BaSeS (Cc), start: r²SCAN / G0W0 from r2SCAN / lowest direct Eg^QP (G0W0 from r2SCAN): 2.89 eV / direct QP gap minus fundamental QP gap (G_0W_0 from r2SCAN): 0.05 eV
r-BS, start: r²SCAN / G0W0 from r2SCAN / lowest direct Eg^QP (G0W0 from r2SCAN): 4.79 eV / direct QP gap minus fundamental QP gap (G_0W_0 from r2SCAN): 1.33 eV
BLiO8S2 (No. 7) / G0W0 from r2SCAN / lowest direct Eg^QP (G0W0 from r2SCAN): 10.60 eV / direct QP gap minus fundamental QP gap (G_0W_0 from r2SCAN): 0.02 eV
LiS2Sb (No. 166) / G0W0 from r2SCAN / lowest direct Eg^QP (G0W0 from r2SCAN): 1.61 eV / direct QP gap minus fundamental QP gap (G_0W_0 from r2SCAN): 0.03 eV
GeO6Si2 (No. 15) / G0W0 from r2SCAN / lowest direct Eg^QP (G0W0 from r2SCAN): 8.63 eV / direct QP gap minus fundamental QP gap (G_0W_0 from r2SCAN): 0.05 eV
Ac2O2S (No. 139) / G0W0 from r2SCAN / lowest direct Eg^QP (G0W0 from r2SCAN): 4.61 eV / direct QP gap minus fundamental QP gap (G_0W_0 from r2SCAN): 0.16 eV
Rb2PbCl6 (rubidium lead chloride) (No. 225), start: r²SCAN / G0W0 from r2SCAN / lowest direct Eg^QP (G0W0 from r2SCAN): 3.44 eV / direct QP gap minus fundamental QP gap (G_0W_0 from r2SCAN): 0.00 eV
Cs-Ca-Bi compound CsCaBi (No. 129), start: r²SCAN / G0W0 from r2SCAN / lowest direct Eg^QP (G0W0 from r2SCAN): 2.20 eV / direct QP gap minus fundamental QP gap (G_0W_0 from r2SCAN): 0.13 eV
BrFSn (No. 62) / G0W0 from r2SCAN / lowest direct Eg^QP (G0W0 from r2SCAN): 4.59 eV / direct QP gap minus fundamental QP gap (G_0W_0 from r2SCAN): 0.24 eV
InGaSe2 (indium gallium selenide) (No. 6) / G0W0 from r2SCAN / lowest direct Eg^QP (G0W0 from r2SCAN): 1.74 eV / direct QP gap minus fundamental QP gap (G_0W_0 from r2SCAN): 0.00 eV
MgS2O7 (P21) / G0W0 from r2SCAN / lowest direct Eg^QP (G0W0 from r2SCAN): 10.10 eV / direct QP gap minus fundamental QP gap (G_0W_0 from r2SCAN): 0.00 eV
AlCuP2Se6 (No. 163), start: r²SCAN / G0W0 from r2SCAN / lowest direct Eg^QP (G0W0 from r2SCAN): 1.44 eV / direct QP gap minus fundamental QP gap (G_0W_0 from r2SCAN): 0.05 eV
AsCsF6 (No. 148) / G0W0 from r2SCAN / lowest direct Eg^QP (G0W0 from r2SCAN): 11.45 eV / direct QP gap minus fundamental QP gap (G_0W_0 from r2SCAN): 0.10 eV
ZnHfN2 (zinc hafnium nitride) (No. 156), start: r²SCAN / G0W0 from r2SCAN / lowest direct Eg^QP (G0W0 from r2SCAN): 3.76 eV / direct QP gap minus fundamental QP gap (G_0W_0 from r2SCAN): 0.38 eV
beta-CdIn2Se4 (No. 82) / G0W0 from r2SCAN / lowest direct Eg^QP (G0W0 from r2SCAN): 2.12 eV / direct QP gap minus fundamental QP gap (G_0W_0 from r2SCAN): 0.00 eV [experimental value: smallest direct gap = 1.49 eV (β, absorption edge)]
CsMgBr3 (cesium magnesium bromide) (No. 194) / G0W0 from r2SCAN / lowest direct Eg^QP (G0W0 from r2SCAN): 7.04 eV / direct QP gap minus fundamental QP gap (G_0W_0 from r2SCAN): 0.00 eV
Ag2PS3 (P-1), start: r²SCAN / G0W0 from r2SCAN / lowest direct Eg^QP (G0W0 from r2SCAN): 3.08 eV / direct QP gap minus fundamental QP gap (G_0W_0 from r2SCAN): 0.10 eV
NaSe4SiY (No. 4), start: r²SCAN / G0W0 from r2SCAN / lowest direct Eg^QP (G0W0 from r2SCAN): 3.78 eV / direct QP gap minus fundamental QP gap (G_0W_0 from r2SCAN): 0.02 eV
B1 FK, start: r²SCAN / G0W0 from r2SCAN / lowest direct Eg^QP (G0W0 from r2SCAN): 10.63 eV / direct QP gap minus fundamental QP gap (G_0W_0 from r2SCAN): 0.00 eV [experimental value: band gap = 10.9 eV (rocksalt, 80 K, direct, Γ15(3/2)-Γ1 interband threshold, optical absorption)]
SrIn2S4 (Cmcm), start: r²SCAN / G0W0 from r2SCAN / lowest direct Eg^QP (G0W0 from r2SCAN): 2.10 eV / direct QP gap minus fundamental QP gap (G_0W_0 from r2SCAN): 0.08 eV
CsTaF6 (cesium tantalum fluoride) (No. 132) / G0W0 from r2SCAN / lowest direct Eg^QP (G0W0 from r2SCAN): 11.37 eV / direct QP gap minus fundamental QP gap (G_0W_0 from r2SCAN): 0.04 eV
BBe2F2KO3 (No. 155), start: r²SCAN / G0W0 from r2SCAN / lowest direct Eg^QP (G0W0 from r2SCAN): 10.13 eV / direct QP gap minus fundamental QP gap (G_0W_0 from r2SCAN): 0.00 eV [experimental value: optical gap = 9.7 eV (7 K, lowest)]
La2SnS5 (Pbam) / G0W0 from r2SCAN / lowest direct Eg^QP (G0W0 from r2SCAN): 0.84 eV / direct QP gap minus fundamental QP gap (G_0W_0 from r2SCAN): 0.15 eV
fergusonite LuO4Ta (No. 15) / G0W0 from r2SCAN / lowest direct Eg^QP (G0W0 from r2SCAN): 6.49 eV / direct QP gap minus fundamental QP gap (G_0W_0 from r2SCAN): 0.15 eV
HgSc2S4 (mercury scandium sulfide) (No. 227) / G0W0 from r2SCAN / lowest direct Eg^QP (G0W0 from r2SCAN): 1.49 eV / direct QP gap minus fundamental QP gap (G_0W_0 from r2SCAN): 0.00 eV
WMoO6 (tungsten molybdenum oxide) (No. 1) / G0W0 from r2SCAN / lowest direct Eg^QP (G0W0 from r2SCAN): 3.75 eV / direct QP gap minus fundamental QP gap (G_0W_0 from r2SCAN): 0.04 eV
Rb2SeBr6 (Fm-3m), start: r²SCAN / G0W0 from r2SCAN / lowest direct Eg^QP (G0W0 from r2SCAN): 3.34 eV / direct QP gap minus fundamental QP gap (G_0W_0 from r2SCAN): 0.35 eV
B9Ga4N9S4 (No. 166), start: r²SCAN / G0W0 from r2SCAN / lowest direct Eg^QP (G0W0 from r2SCAN): 3.05 eV / direct QP gap minus fundamental QP gap (G_0W_0 from r2SCAN): 0.09 eV
NaAlH4 (sodium aluminum hydride) (No. 88), start: r²SCAN / G0W0 from r2SCAN / lowest direct Eg^QP (G0W0 from r2SCAN): 7.63 eV / direct QP gap minus fundamental QP gap (G_0W_0 from r2SCAN): 0.16 eV
Cl5H4K (No. 109), start: r²SCAN / G0W0 from r2SCAN / lowest direct Eg^QP (G0W0 from r2SCAN): 9.01 eV / direct QP gap minus fundamental QP gap (G_0W_0 from r2SCAN): 0.20 eV
Li3VO4 (lithium vanadium oxide) (No. 215), start: r²SCAN / G0W0 from r2SCAN / lowest direct Eg^QP (G0W0 from r2SCAN): 8.44 eV / direct QP gap minus fundamental QP gap (G_0W_0 from r2SCAN): 0.19 eV [experimental value: Li3VO4 (Pmn21): optical gap = 3.87 eV (single crystal, UV-visible transmission edge)]
Cs2AsF5 (Cmcm) / G0W0 from r2SCAN / lowest direct Eg^QP (G0W0 from r2SCAN): 8.50 eV / direct QP gap minus fundamental QP gap (G_0W_0 from r2SCAN): 0.06 eV